Simulation summary

1. LiLa$_2$RuO$_6$ (P2$_1$/c, no. 14): r²SCAN+D3(BJ) (remark: not the ground state) largest spin moment on one atom 1.744 μB; vs experiment: ordered moment = 2.2 μB (for Ru, give or take 0.2, by neutron diffraction)
2. Fe (iron) (Fm$\bar{3}$m, no. 225): HSE06 hybrid DFT (remark: doubtful) largest spin moment on one atom 2.900 μB; vs experiment: Fe (γ, Fm-3m): ordered moment = 0.7 μB (for Fe, neutron diffraction)